Computed values

- WN [P63/mmc]: optB86b-vdW volume per atom 10.1 Å³/atom; vs experimental value: WN (P-6m2): volume 10.23 Å³/atom (diffraction)
- r-boron nitride, at a pressure of 4.5 GPa: LDA volume per atom 7.8 Å³/atom; vs experimental value: BN (F-43m) at ambient pressure: volume 5.91 Å³/atom (diffraction)